Sc4Pt2PdNi (space group No. 166) / PET-OMat-S (machine-learned potential) (remark: without LO-TO splitting) / ω_max(Γ): 247 cm-1
ZrPdSi (space group No. 186) / PBEsol (remark: without LO-TO splitting) / ω_max(Γ): 325 cm-1
Au7Cu (space group No. 69) / PBEsol (remark: without LO-TO splitting) / ω_max(Γ): 160 cm-1
Fe6Pt3PdNi2 (space group No. 123) / SevenNet-0 (machine-learned potential) (remark: without LO-TO splitting) / ω_max(Γ): 281 cm-1
Mo5Al2C3 (space group R-3m) / SevenNet-l3i5 (machine-learned potential) (remark: without LO-TO splitting) / ω_max(Γ): 567 cm-1
FeCoMn4 (space group No. 11) / PET-OMat-S (machine-learned potential) (remark: doubtful: it relaxed to a cell whose proportions differ from the given one's by over 8%; without LO-TO splitting) / ω_max(Γ): 260 cm-1
PdCoFe4 (space group No. 123) / SevenNet-l3i5 (machine-learned potential) (remark: doubtful: it relaxed to a cell whose proportions differ from the given one's by over 8%; without LO-TO splitting) / ω_max(Γ): 336 cm-1
AgHgAl2O4 (space group No. 187) / MACE-MPA-0 (machine-learned potential) (remark: without LO-TO splitting) / ω_max(Γ): 639 cm-1
PdFe (space group No. 221), with the lattice vectors of CoFe / MACE-MPA-0 (machine-learned potential) (remark: without LO-TO splitting) / ω_max(Γ): 287 cm-1
MnPtS4 (space group No. 12) / BEEF-vdW (remark: without LO-TO splitting) / ω_max(Γ): 326 cm-1
Ta4Fe5Ge (space group P4/mmm) / MACE-MPA-0 (machine-learned potential) (remark: without LO-TO splitting) / ω_max(Γ): 209 cm-1
TlBiCl6 (space group R-3m) / PET-OMat-S (machine-learned potential) (remark: without LO-TO splitting) / ω_max(Γ): 277 cm-1
Mg2Si (space group Fm-3m), +2.4% uniaxial strain along [111] / PBEsol (remark: without LO-TO splitting) / ω_max(Γ): 284 cm-1; vs observed: unstrained Mg2Si (Fm-3m): highest zone-centre phonon = 266.9 cm⁻¹ (300 K, infrared-active TO mode)
Ta3PdPt2 (space group No. 123) / HSE06 (remark: without LO-TO splitting) / ω_max(Γ): 191 cm-1
ScZr4In (space group Cmmm) / PET-MAD-S 1.6 (machine-learned potential) (remark: without LO-TO splitting) / ω_max(Γ): 193 cm-1
Ta2CrOs (space group No. 123) / PBEsol (remark: without LO-TO splitting) / ω_max(Γ): 283 cm-1
Ag5Ni4 (space group I4/mmm) / EAM (force field) (remark: without LO-TO splitting) / ω_max(Γ): 254 cm-1
Mg4Be3S6Se (space group No. 160) / SevenNet-0 (machine-learned potential) (remark: without LO-TO splitting) / ω_max(Γ): 617 cm-1
InAlNSb (space group No. 11) / PBEsol (remark: without LO-TO splitting) / ω_max(Γ): 654 cm-1
Na2Zn3Cd5P2As4 (space group No. 42) / SevenNet-0 (machine-learned potential) (remark: without LO-TO splitting) / ω_max(Γ): 241 cm-1
NbAlN (space group No. 129) / MACE-MPA-0 (machine-learned potential) (remark: without LO-TO splitting) / ω_max(Γ): 563 cm-1
NaK3ZrSe2S2 (space group No. 35) / PET-MAD-S 1.6+D3(BJ) (machine-learned potential) (remark: without LO-TO splitting) / ω_max(Γ): 409 cm-1
Mn2TaS4 (space group C2/m) / SevenNet-0 (machine-learned potential) (remark: without LO-TO splitting) / ω_max(Γ): 368 cm-1
InGa4P4Sb (space group No. 160) / PET-OMAD-S (machine-learned potential) (remark: without LO-TO splitting) / ω_max(Γ): 361 cm-1
Pd3CuO (space group No. 221) / WC (remark: without LO-TO splitting) / ω_max(Γ): 585 cm-1
Fe3Co2Al3 (space group No. 160) / EAM (force field) (remark: without LO-TO splitting) / ω_max(Γ): 320 cm-1
MgCdRh8Zn4Si2 (space group No. 139) / PBEsol (remark: without LO-TO splitting) / ω_max(Γ): 326 cm-1
In3CdBi (space group No. 11) / MACE-MPA-0 (machine-learned potential) (remark: doubtful; without LO-TO splitting) / ω_max(Γ): 95 cm-1
Fe4PtNi3 (space group C2/m) / SevenNet-0 (machine-learned potential) (remark: without LO-TO splitting) / ω_max(Γ): 249 cm-1
Ti2TaMoNi2 (space group P4mm) / PET-OMat-S (machine-learned potential) (remark: without LO-TO splitting) / ω_max(Γ): 248 cm-1
WMn2InB4 (space group No. 47) / PET-OMat-S (machine-learned potential) (remark: without LO-TO splitting) / ω_max(Γ): 854 cm-1
CoNi2In (space group No. 123) / PBEsol (remark: without LO-TO splitting) / ω_max(Γ): 246 cm-1